First-principles data

PBEsol predicts that KSn2Br5 (potassium tin bromide) (I4/mcm, #140) has a harmonic average of the effective mass of holes over crystal directions of 1.457 mₑ. LDA gives MnSrSO2 (P4/mmm, #123) (remark: not the ground state) a net spin moment of 0.60 μ_B/atom. PBEsol predicts that ordered In0.25Ga0.75P0.5As0.5 (Pmm2, #25) has a volume per atom of 22.6 Å³ per atom. MACE-MPA-0 (machine-learned potential) gives zinc-blende GaN (F-43m, #216) a Voigt–Reuss–Hill shear modulus of 97.84 GPa, an isotropic Young's modulus in the Voigt–Reuss–Hill (VRH) scheme of 242.0 GPa, a C11 of 222.1 GPa, a C12 of 118.5 GPa, a C44 of 149.6 GPa and a Voigt-Reuss-Hill Poisson ratio ν_VRH of 0.236. Experimentally, it has a C11 of 285 GPa (4.7 K, picosecond acoustics). Experimentally, GaN (F-43m) has a Young's modulus of 293 GPa (film, Berkovich nanoindentation), a C12 of 149 GPa (film, 515 nm, 295 K, surface Brillouin scattering) and a C44 of 157.7 GPa (film, 515 nm, 295 K, surface Brillouin scattering). Experimentally, GaN (P63mc) has a shear modulus of 118 GPa and a Poisson's ratio of 0.183 (298 K). PBEsol gives LiAlS2 (lithium aluminum sulfide) (P3m1, #156) (-3% biaxial strain in the (0001) plane) (remark: without LO-TO splitting) a highest optical phonon frequency at Γ of 581 cm⁻¹. PBE gives LaAlO3 (lanthanum aluminum oxide) (Imma, #74) a volumetric mass density of 6.374 g cm⁻³, a mean nearest-neighbour distance of 2.030 angstrom, a cell parameter a of 5.396 angstrom, a b of 7.622 angstrom, a c of 5.419 angstrom and a mean bond length between the Al site and its 6 nearest neighbours of 1.922 angstrom. When LaAlO3 (perovskite, R-3c) is measured, the density is 6.532 g/cm³ (from unit-cell volume). PET-OMat-S (machine-learned potential) predicts that ScAlO3 (scandium aluminum oxide) (R3c, #161) (+1.6% biaxial strain in the (0001) plane) has a strain energy Es of 7.232 meV atom⁻¹ and an average in-plane stress (σxx + σyy)/2 (tensile > 0) of 6.983 GPa. PBEsol predicts that GdCuSn intermetallic (P6_3mc, #186) (+2% uniaxial strain along [1-100], other dimensions held) has a net spin moment of 2.37 μ_B/atom. PBE+D3(BJ) gives 1T-TiTe2 (P-3m1, #164) (remark: without LO-TO splitting) a highest optical phonon frequency at Γ of 283 cm⁻¹. r²SCAN gives CSi3 (P-4m2, #115) (+2.25% shear strain between [100] and [001]) a near-Fermi-level density of states (DOS, window half-width ≈ 0.2 eV) of 0.103 states/eV per atom. r²SCAN gives KBiSn2O6 (potassium bismuth tin oxide) (P4/mmm, #123) an electron effective mass of 0.37 mₑ. PBE+D3(BJ) gives Pd3P2S8 (P-3m1, #164) (-1.5% uniaxial strain along [1-100]) a computed band gap of 1.37 eV. Experimentally, unstrained Pd3P2S8 (P-3m1) has a band gap of 2.12 eV. PBE+U gives Ca2HfCrO6 (calcium hafnium chromium oxide) (Pm, #6) a volume per atom of 12.9 Å³ per atom. PBE0 gives MnO2 (manganese oxide) (P4_2nm, #102) (+1% uniaxial strain along [110], other dimensions held) a computed band gap of 2.96 eV. When unstrained MnO2 (β, P42/mnm) is measured, the band gap is 0.26 eV. r²SCAN gives CoSnF6 (cobalt tin fluoride) (Fm-3m, #225) a net spin moment of 0.38 μ_B/atom. MS2 predicts that ZnHgSiS4 (I-4, #82) (remark: doubtful: it includes the strain energy of another functional's geometry) has a ΔHf of -0.56 eV atom⁻¹. r²SCAN predicts that ordered Si0.5Ge0.5C2As4 (P-43m, #215) has a near-Fermi-level density of states (DOS, window half-width ≈ 0.4 eV) of 0.802 states/eV per atom. WC gives Bi2O2Se (I4/mmm) a computed band gap of 0.42 eV. PBEsol predicts that GeSc2Se2Te2 (I-4m2) (+1.6% biaxial strain in the (001) plane) has an out-of-plane strain normal to (001) of -0.291 %. r²SCAN gives Nb2Cr2CN (P4mm) (-0.75% biaxial strain in the (001) plane) a volume per atom of 11.2 Å³ per atom. PBEsol+D3 predicts that B1 ZnO (-1% uniaxial strain along [110]) has a strain energy Es of 1.363 meV atom⁻¹ and a stress along the uniaxial loading direction (positive for tension) of -2.860 GPa. GFN1-xTB (tight binding) gives HfTi3O8 (C2/m) (-1% biaxial strain in the (100) plane) a computed band gap of 1.41 eV. PBE+U gives Ba3YNiO6 (barium yttrium nickel oxide) (R-3c, #167) a cell parameter a of 10.34 angstrom and a c of 11.56 angstrom. LDA gives MgCd3Zn3Se7 (magnesium cadmium zinc selenide) (R3m, #160) a volume per atom of 24.9 Å³ per atom.